Within LDA, BaPb3 (R-3m, rhombohedral) (+1% uniaxial strain along [0001]) is found to have a density of states within about 0.4 eV of the Fermi level of 0.477 states/eV per atom, an energy relative to the unstrained cell of 0.610 meV/atom and a uniaxial stress, positive in tension of 0.652 GPa.

Within PET-OMAD-S (machine-learned potential), Hf5Nb3N8 (P2/m) is found to have a bulk modulus of 265 GPa.

α-BaSnP2O8 (+2.4% uniaxial strain along [001]) was studied in SevenNet-0+D3(BJ) (machine-learned potential), where its volume equals 14.5 Å³/atom. Experimentally, unstrained BaSnP2O8 (C2/m) has a volume of 14.13 Å³/atom (293 K, diffraction).

Within SevenNet-0 (machine-learned potential), a sheet of HfSSe is found to have a lowest optical phonon at the zone centre (negative if imaginary) of 51.76 cm⁻¹.